* Rh₃Hf₂Sc (space group P4/mmm, no. 123): DFT (PBEsol) cell volume per atom 16.7 Å^3/atom
* ordered Fe₅Si₀.₅Ge₀.₅ (space group C2/m, no. 12): N12 cell volume per atom 10.9 Å^3/atom
* CsHg2InSe4 (space group I222): HSE06 hybrid DFT cell volume per atom 36.0 Å^3/atom
* silver tetracyanoborate (space group P-43m, no. 215), uniaxial strain ε = +1.5% along [111]: PET-MAD-S 1.6+D3(BJ) (machine-learned potential) cell volume per atom 18.6 Å^3/atom
* AuLa₃S₆ (space group P-1, no. 2), (001) biaxial strain, ε = -1.2%: DFT (PBEsol) cell volume per atom 24.6 Å^3/atom
* AuPdCa₂P₂ (space group P-6m2, no. 187): MACE-MPA-0 (machine-learned potential) cell volume per atom 20.4 Å^3/atom
* L10 PdMn, uniaxial strain ε = +3% along [001]: rSCAN cell volume per atom 14.9 Å^3/atom; vs experimental value: unstrained PdMn (P4/mmm): volume = 14.84 Å³/atom (diffraction)
* AlNi₂ (space group Cmc2₁, no. 36), external pressure of 5 GPa: r2SCAN+rVV10 cell volume per atom 11.2 Å^3/atom
* ordered Na₀.₅Li₀.₅BeBi (space group P-3m1, no. 164): DFT (PBEsol) cell volume per atom 20.8 Å^3/atom
* Si₂Ge₃C (space group Imm2, no. 44): HSEsol cell volume per atom 17.5 Å^3/atom
* NbZr₄ScSi₄ (space group P4/m, no. 83): r2SCAN meta-GGA cell volume per atom 18.3 Å^3/atom
* ordered Mg₀.₅Zn₀.₅In₂O₄ (space group F-43m, no. 216): DFT (PBEsol) cell volume per atom 12.7 Å^3/atom
* Ba6InGaO10 (space group I-42m), +1.5% biaxial strain in the (001) plane: CHGNet 0.3.0 (machine-learned potential) cell volume per atom 18.9 Å^3/atom
* Al₂In₃AsN₂P₂ (space group Cm, no. 8): DFT (PBEsol) cell volume per atom 19.1 Å^3/atom
* Zr₂HfB₂ (space group C2/m, no. 12): vdW-DF3-opt1 cell volume per atom 16.6 Å^3/atom
* W3MoC4 (space group Amm2): DFT-LDA cell volume per atom 10.2 Å^3/atom
* Zr₂As (space group I4/mmm, no. 139), external pressure of 8 GPa: r2SCAN meta-GGA cell volume per atom 18.7 Å^3/atom
* Ga₂InB₂P₅ (space group R3m, no. 160), external pressure of 1.5 GPa: SevenNet-0 (machine-learned potential) cell volume per atom 17.1 Å^3/atom
* Cr₃N₂ (space group R-3m, no. 166): MACE-MPA-0 (machine-learned potential) cell volume per atom 8.9 Å^3/atom
* NaBZrO₄ (space group I-4, no. 82): DFT (PBEsol) cell volume per atom 13.8 Å^3/atom
* InB4P2Sb3 (space group R3m), at 4 GPa: PET-OMat-S (machine-learned potential) cell volume per atom 17.6 Å^3/atom
* hcp iron (space group P6₃/mmc, no. 194), (11-20) biaxial strain, ε = -1.5%: r2SCAN+rVV10 cell volume per atom 9.6 Å^3/atom; vs experimental value: unstrained Fe (Im-3m): volume = 11.84 Å³/atom (diffraction)
* MoMg₃As₄ (space group Pmn2₁, no. 31): PET-OMAD-S (machine-learned potential) cell volume per atom 25.8 Å^3/atom
* In₂ZnLaAl (space group I-4m2, no. 119): OFR2 cell volume per atom 23.1 Å^3/atom